Computed values

iron platinum fluoride (FePtF6) (space group R-3, no. 148); SevenNet-l3i5 (machine-learned potential); Voigt–Reuss–Hill shear modulus 15.65 GPa; Hill-averaged Young's modulus 37.77 GPa; c11 39.07 GPa; c12 3.36 GPa; c13 18.52 GPa; c33 39.90 GPa
GdCuOSe (space group P4/nmm, no. 129); r2SCAN; Voigt–Reuss–Hill shear modulus 38.96 GPa; Hill-averaged Young's modulus 102.0 GPa; c11 185.1 GPa; c12 51.88 GPa; c13 58.88 GPa; c33 112.3 GPa
intermetallic Zr3Ta3In2 (space group I4mm, no. 107); MACE-MPA-0 (machine-learned potential); Voigt–Reuss–Hill shear modulus 42.11 GPa; Hill-averaged Young's modulus 111.9 GPa; c11 182.6 GPa; c12 66.77 GPa; c13 87.05 GPa; c33 135.0 GPa
Sn2GeC (space group P-6m2, no. 187); PET-OMAD-S (machine-learned potential); Voigt–Reuss–Hill shear modulus 16.26 GPa; Hill-averaged Young's modulus 43.44 GPa; c11 58.02 GPa; c12 22.76 GPa; c13 38.83 GPa; c33 111.3 GPa
intermetallic WCu3Ni4 (space group I4/mmm, no. 139); EAM (force field); Voigt–Reuss–Hill shear modulus 51.92 GPa; Hill-averaged Young's modulus 139.6 GPa; c11 155.1 GPa; c12 132.4 GPa; c13 152.0 GPa; c33 216.0 GPa
chromium diarsenide (space group P-6m2, no. 187); vdW-DF3-opt1; Voigt–Reuss–Hill shear modulus 50.74 GPa; Hill-averaged Young's modulus 131.2 GPa; c11 142.2 GPa; c12 75.36 GPa; c13 62.56 GPa; c33 305.8 GPa
VCr7 (space group P4/mmm); PET-OMat-S (machine-learned potential); Voigt–Reuss–Hill shear modulus 106.5 GPa; Hill-averaged Young's modulus 274.5 GPa; c11 349.9 GPa; c12 185.9 GPa; c13 113.2 GPa; c33 421.6 GPa
Sc3InO6 (space group R3); SevenNet-l3i5 (machine-learned potential); Voigt–Reuss–Hill shear modulus 70.03 GPa; Hill-averaged Young's modulus 184.3 GPa; c11 280.7 GPa; c12 142.8 GPa; c13 112.0 GPa; c33 225.2 GPa
SrVO3 (space group P21/m); r2SCAN; Voigt–Reuss–Hill shear modulus 41.82 GPa; Hill-averaged Young's modulus 107.8 GPa; largest single-site spin moment (m_max) 0.808 μ_B; VRH Poisson's ratio 0.289; longitudinal sound speed in the polycrystalline material 5.868 km/s; transverse acoustic velocity vT in polycrystalline form 3.195 km/s [measured: SrVO3 (Pm-3m): shear modulus = 90 GPa, Young's modulus = 224 GPa]
intermetallic BaZnGa2In (space group I-4m2, no. 119); PET-MAD-S 1.6 (machine-learned potential); Voigt–Reuss–Hill shear modulus 32.15 GPa; Hill-averaged Young's modulus 78.99 GPa; c11 87.30 GPa; c12 23.24 GPa; c13 33.32 GPa; c33 81.86 GPa
Sc4PtCu2Ga (space group R-3m); PET-OMat-S (machine-learned potential); Voigt–Reuss–Hill shear modulus 41.06 GPa; Hill-averaged Young's modulus 107.9 GPa; c11 161.3 GPa; c12 72.78 GPa; c13 56.99 GPa; c33 173.8 GPa
intermetallic Co2Pd5Ni5 (space group C2/m, no. 12); SevenNet-0 (machine-learned potential); Voigt–Reuss–Hill shear modulus 49.56 GPa; Hill-averaged Young's modulus 136.7 GPa; VRH Poisson's ratio 0.379; longitudinal sound speed in the polycrystalline material 5.037 km/s; transverse acoustic velocity vT in polycrystalline form 2.220 km/s; θD from elastic constants 317.4 K
silver tetracyanoborate (space group P-43m, no. 215); PET-OMAD-S (machine-learned potential); Voigt–Reuss–Hill shear modulus 2.44 GPa; Hill-averaged Young's modulus 7.17 GPa; c11 42.58 GPa; c12 41.83 GPa; c44 6.43 GPa; VRH Poisson's ratio 0.472
K2ZrCl4Br2 (space group I4/m, no. 87); PBEsol; Voigt–Reuss–Hill shear modulus 5.63 GPa; Hill-averaged Young's modulus 14.44 GPa; c11 17.81 GPa; c12 4.68 GPa; c13 8.72 GPa
intermetallic Ir7Pd2 (space group P-31m, no. 162); PET-OMat-S (machine-learned potential); Voigt–Reuss–Hill shear modulus 145.1 GPa; Hill-averaged Young's modulus 372.5 GPa; c11 502.4 GPa; c12 194.6 GPa; c13 165.1 GPa; c33 524.0 GPa
intermetallic Y4CoIrPd (space group P2/m, no. 10); SevenNet-l3i5 (machine-learned potential); Voigt–Reuss–Hill shear modulus 19.87 GPa; Hill-averaged Young's modulus 54.79 GPa; VRH Poisson's ratio 0.379; longitudinal sound speed in the polycrystalline material 3.737 km/s; transverse acoustic velocity vT in polycrystalline form 1.649 km/s; θD from elastic constants 194.4 K